HSE06+D3(BJ) predicts that a two-dimensional crystal of monoclinic ZrSeTe (space group C2/m) (2 layers) has a calculated VBM–CBM gap of 0.32 eV.
HSE06 predicts that the (110) face of tetragonal SnPb3Se3Te (space group P4mm) (12.6 Å film) has a calculated VBM–CBM gap of 0.80 eV.
HSE06+D3 gives a two-dimensional crystal of rhombohedral TeSe2 (space group R-3m) (3 layers) a calculated VBM–CBM gap of 0.66 eV.
HSE06 gives monoclinic Sc2S3 (discandium trisulfide) (space group C2/c) a calculated VBM–CBM gap of 1.94 eV. As measured, Sc2S3 (Fddd) has a band gap of 2.78 eV.
r²SCAN gives a sheet of Li2PdBr6 (space group P-31m) (4 layers) a calculated VBM–CBM gap of 1.45 eV.
HSEsol gives a two-dimensional crystal of rhombohedral HfSn2SiO6 (space group R3) (3 layers) a calculated VBM–CBM gap of 2.88 eV.
BEEF-vdW predicts that YLuZr2Co2Ni2Al2 (space group Pmm2) has a calculated VBM–CBM gap of 0.00 eV.
HSE06 gives monoclinic PtSnTiS6 (space group Cm) a calculated VBM–CBM gap of 1.73 eV.
HSEsol gives monoclinic Bi2Se3 (dibismuth triselenide) (space group P2_1/m) a calculated VBM–CBM gap of 1.47 eV. Measurements on Bi2Se3 (rhombohedral alpha, R-3m) find a band gap of 0.35 eV.
vdW-DF3-opt2 predicts that the (0001) face of rhombohedral Pt4B (space group R-3m) (10.5 Å film) has a calculated VBM–CBM gap of 0.00 eV.
r²SCAN gives the (11-20) face of rhombohedral MgCN2 (magnesium carbodiimide) (space group R-3m) (8.2 Å film) a calculated VBM–CBM gap of 3.96 eV.
HSEsol gives the (110) face of monoclinic Gd2Ge2O7 (gadolinium digermanate) (space group C2/m) (11.1 Å film) a calculated VBM–CBM gap of 5.14 eV.
HSE06 predicts that monoclinic Ba2SiSe3S (space group P2_1) has a calculated VBM–CBM gap of 3.60 eV.
HSE06 predicts that the (010) surface of Hf2ZrTiN2 (space group Amm2) (3.7 Å film) has a calculated VBM–CBM gap of 0.00 eV.
AM05 gives orthorhombic InV5B2 (space group Immm) a calculated VBM–CBM gap of 0.00 eV.
HSEsol gives monoclinic Ir3S2Te4 (space group C2/m) a calculated VBM–CBM gap of 0.00 eV.